Computed values

- cubic Ag3VTe4 (silver vanadium telluride) (space group P-43m), biaxial ε∥ = -2%, (110) plane: PET-OMat-S (machine-learned potential) lowest optical phonon at the zone centre (negative if imaginary) 33.98 cm⁻¹
- K4TeSe (space group P4/mmm): HISS+SOC volume 41.6 Å³/atom
- antiperovskite Sr3PbO, biaxial ε∥ = -2%, (110) plane: AM05 volume 26.2 Å³/atom; vs experiment: unstrained Sr3PbO (Pm-3m): volume 27.32 Å³/atom (diffraction)
- montroydite (mercuric oxide), biaxial ε∥ = -2%, (001) plane: rVV10 energy relative to the unstrained cell 3.452 meV/atom, mean in-plane stress, positive in tension -1.603 GPa